Computed values

## beta-GaInO3(100), thickness t = 12.7 Å
HSE06@PBE results
theoretical band gap: 3.41 eV
experiment: bulk GaInO3 (β-Ga2O3 type, C2/m): band gap 3.3 eV (approximate)

## SnSi2CGe2(100) [Imm2], thickness t = 3.8 Å
WC results
remark: doubtful: it includes the strain energy of another functional's geometry
specific surface energy: 0.92 J/m^2

## zinc blende Si0.5Ge0.5(110) [F-43m], hydrogen-terminated film, 9.8 Å thick
DFT-PBE results
CBM depth below vacuum: 3.31 eV

## ordered CdS0.5Se0.5 [P4/mmm]
DFT-PBEsol results
volume per atom: 21.1 Å³ per atom

## orthorhombic nickel germanide(010), thickness t = 3.4 Å
PET-OMat-S (machine-learned potential) results
specific surface energy: 1.09 J/m^2

## ordered Si2.25Ge0.75N4 [P1], C substitutional on N (site 3 of 16), 1 out of 16
DFT-PBE results
remark: doubtful: it includes the strain energy of another functional's geometry
ΔE_sub: 3.54 eV

## K2SbNbO6 [Pmm2], neutral O vacancy (site 5 of 5), 40-atom cell, μ_i = μ_i(pure element)
DFT-r2SCAN results
E_f: 3.66 eV

## Ti2VCN2 [P-3m1], (10-10) surface, 7.8 Å film
DFT-PBE results
remark: doubtful
DOS within ~0.2 eV of E_F: 0.588 states/eV per atom

## MgCd4Se3Te2 [R3m], (11-20) surface, 8.8 Å film
WC results
VBM depth below vacuum: 5.65 eV

## Ag3Ni2(100) [C2/m], thickness t = 7.6 Å
DFT-PBEsol results
specific surface energy: 1.46 J/m^2

## MoSeTe [Cm], sheet, layer count 1
r2SCAN+rVV10 results
remark: doubtful: it includes the strain energy of another functional's geometry
cleaving energy: 0.26 J/m^2

## Te [P3121], (0001) surface, 11.9 Å film
DFT-PBEsol results
remark: doubtful
CBM depth below vacuum: 5.05 eV
experiment: Te (P3121): electron affinity 4.6 eV

## ordered In0.5Ga0.5AlS3 [Cm]
PET-OMat-S+D3(BJ) (machine-learned potential) results
volume per atom: 19.9 Å³ per atom

## WTe2, sheet
HSEsol results
VBM depth below vacuum: 5.11 eV

## cobalt(III) chloride [P6_3/mcm]
DFT (LDA) results
remark: doubtful: it includes the strain energy of another functional's geometry
formation enthalpy: -0.83 eV per atom

## Pb2SeTe [P4mm], (110) surface, 9.5 Å film
HSE06@PBE results
theoretical band gap: 1.04 eV
experiment: bulk PbSe0.5Te0.5 (alloy, Fm-3m): band gap 0.3 eV (300 K, optical gap)